First-principles data

DFT-HSE06 predicts that W2TeO9 (P4/mmm, no. 123) has a calculated smallest direct gap of 2.549 eV. PBE+D3 gives w-BN (P63mc) (-1% uniaxial strain along [11-20]) a calculated smallest direct gap of 8.212 eV. Measurements on BN (hexagonal (layered), P63/mmc) find a smallest direct gap of 6.42 eV (film, 300 K, photocurrent excitation spectroscopy). DFT (LDA) gives GeBi2Sb2Te7 (P-3m1, no. 164) a calculated smallest direct gap of 0.219 eV. PBEsol+U predicts that strontium tin titanium oxide (Sr2SnTiO6) (I4/m, no. 87) has a calculated smallest direct gap of 3.262 eV.